Simulation summary

| formula | space group | theory | atomic volume [Å³/atom] | expt. |
|---|---|---|---|---|
| MnFe2Ga | Immm | r2SCAN | 12.8 | - |
| Hf7TiCo4Au4 | Cm | r2SCAN | 17.4 | - |
| Cs2SnBr2Cl2I2 | Fmmm | PBEsol | 36.6 | - |
| AgInP2Se6 | P-31c | rVV10 | 25.2 | volume 24.26 Å³/atom (diffraction) |
| LiVOsSn | F-43m | PBEsol | 14.6 | - |
| Sc2BiSbSe6 | Cm | r²SCAN+D3(BJ)-ATM | 26.1 | - |
| LiP | P21/c | PET-MAD-S 1.6 (machine-learned potential) | 15.6 | volume 15.58 Å³/atom (diffraction) |
| BaMgAg | I4/mmm | PET-OMAD-S (machine-learned potential) | 30.0 | - |